Simulation summary

compound	space group	system	measured	method	atomic volume [Å^3/atom]
RuSi2	#123	-	-	DFT-PBEsol	14.2
C10H14O4Pt	P-1	at 6 GPa	C10H14O4Pt (P-1) at ambient pressure: volume 9.54 Å³/atom (200 K, diffraction)	r2SCAN+rVV10	7.3
β-PbO	-	+2.4% biaxial strain in the (100) plane	unstrained PbO (Pbcm): volume 19.22 Å³/atom (diffraction)	rev-vdW-DF2	20.3
GeSc2Se2Te2	#166	-	-	SevenNet-l3i5 (machine-learned potential)	29.8